Simulation summary

With DFT-PBE, we obtain for MoRu (#156) a volume per atom of 14.9 Å3/atom.
Calculations on ordered Hf0.25Ti0.75Si0.5Ge0.5 (#6) (biaxially strained by -0.75% in the (001) plane) with DFT-PBEsol yield a volume per atom of 15.5 Å3/atom.
Calculations on AlZr2C MAX phase (#194) with MACE-MPA-0 (machine-learned potential) yield a volume per atom of 17.3 Å3/atom.
With PET-MAD-S 1.6 (machine-learned potential), we obtain for BiCuTe2 (#160) (at 2 gigapascals) a volume per atom of 31.5 Å3/atom.
Calculations on PtTaTe4 (#10) with r²SCAN+D3(BJ) yield a volume per atom of 27.5 Å3/atom.
Calculations on In3GaO6 (R32) (+0.75% biaxial strain in the (10-10) plane) with DFT-PBEsol yield a volume per atom of 12.1 Å3/atom.
Calculations on AlGa2ScO6 (#8) (at 3 gigapascals) with PET-OMAD-S (machine-learned potential) yield a volume per atom of 10.0 Å3/atom.
In the lab, unstrained Sr0.5Ca0.5CO3 (Pmc21) shows a volume of 12.24 Å³/atom (diffraction). With CHGNet 0.3.0 (machine-learned potential), we obtain for ordered Sr0.5Ca0.5CO3 (#26) (biaxially strained by +1.5% in the (001) plane) a volume per atom of 13.0 Å3/atom.
Calculations on WReS2Te2 (Pm) with PBE+D3(BJ) yield a volume per atom of 20.9 Å3/atom.
Measurements on unstrained MnLu2S4 (Fd-3m) find a volume of 23.26 Å³/atom (diffraction). Calculations on MnLu2S4 thiospinel (uniaxial strain ε = +1.5% along [110]) with DFT-PBEsol yield a volume per atom of 22.3 Å3/atom.
Experiment gives unstrained K2SiF6 (Fm-3m) a volume of 14.99 Å³/atom (diffraction). Calculations on K2SiF6 (#225) (biaxially strained by +1% in the (111) plane) with PET-MAD-S 1.6+D3(BJ) (machine-learned potential) yield a volume per atom of 14.3 Å3/atom.
With rev-vdW-DF2, we obtain for SnMgO2 (#6) a volume per atom of 15.4 Å3/atom.